| Crystal | Space group | System | Functional | Remark | Calculated bandgap energy [eV] | observed |
|---|---|---|---|---|---|---|
| rhombohedral Ra4SrTe5 | R-3m, No. 166 | - | HSE06 hybrid DFT | - | 2.52 | - |
| I2Br | C2 | +1% uniaxial strain along [100] | evGW0@r2SCAN | doubtful: the step to a band edge, which was taken from another method's bands, may not hold here | 2.77 | - |
| rhombohedral Y3Co7Ni2 | R-3m, No. 166 | - | r2SCAN meta-GGA | - | 0.00 | - |
| tetragonal ordered In0.4Ga0.2Al0.4P | I-4m2, No. 119 | - | HSE06 hybrid DFT | - | 2.21 | - |
| orthorhombic GeH3Cl | Cmc21, No. 36 | at a pressure of 4 GPa | HSE06+D3 | - | 5.90 | - |
| Sn2Ge5Se3Te4 | Cm | +3% biaxial strain in the (100) plane | evGW@r2SCAN | - | 0.27 | - |
| hexagonal CsGdTe2 | P63/mmc, No. 194 | - | HSE06 hybrid DFT | - | 1.72 | - |
| monoclinic ZrSe3 | P21/m, No. 11 | +2% isotropic strain within the (001) plane | HSE03 | - | 1.08 | unstrained ZrSe3 (ZrSe3 type, P21/m): optical gap 1.25 eV |
| monoclinic C22I14 | C2/m, No. 12 | - | ωB97X | - | 6.41 | - |
| monoclinic MgV2O2F8 | C2/m, No. 12 | at a pressure of 1 GPa | HSE06+D3 | - | 5.46 | - |
| rhombohedral TlSbTe2 | R-3m, No. 166 | - | HSE06 hybrid DFT | - | 0.42 | - |
| orthorhombic GaVO4 | Cmcm, No. 63 | - | DFT (PBEsol) | - | 3.08 | - |
| orthorhombic Zr3Nb3N4O6 | Amm2, No. 38 | - | HSE06 hybrid DFT | - | 0.00 | - |
| BiFeO3 | R3m | - | DFT (PBEsol) | - | 0.00 | - |
| tetragonal Ru2HfGe2 | I4/mmm, No. 139 | - | r2SCAN meta-GGA | - | 0.00 | - |
| PbSnSe2 | Amm2 | - | r2SCAN+rVV10 | - | 0.60 | - |
| monoclinic C28H22O2S4 | P21/c, No. 14 | at a pressure of 4 GPa | SCC-DFTB+LJ (tight binding) | - | 1.16 | - |
| trigonal Hf2ZrSn2Se10 | P-3m1, No. 164 | +1% isotropic strain within the (0001) plane | HSE06+D3 | - | 1.20 | - |
| cubic V2CrMn | Fm-3m, No. 225 | - | HSE06 hybrid DFT | - | 0.00 | - |
| triclinic C22H10Cl4N2 | P-1, No. 2 | at a pressure of 3 GPa | GW (G₀W₀@r2SCAN) | - | 2.93 | - |
| LuTaN2O | P4mm | at 10 GPa | HSE06 hybrid DFT | - | 1.91 | - |
| monoclinic BiAsSb2S3Te3 | Pm, No. 6 | lattice fixed to that of ScBiSb2S3Te3 | HSE06+D3(BJ) | - | 0.28 | - |
| Hf2Ge | I4/mcm | +1.5% uniaxial strain along [001], other dimensions held | HSE06 hybrid DFT | - | 0.00 | unstrained Hf2Ge (I4/mcm): band gap 0 eV (metallic, no gap) |
| Ga8Pb | I4/mmm | - | r2SCAN meta-GGA | - | 0.00 | - |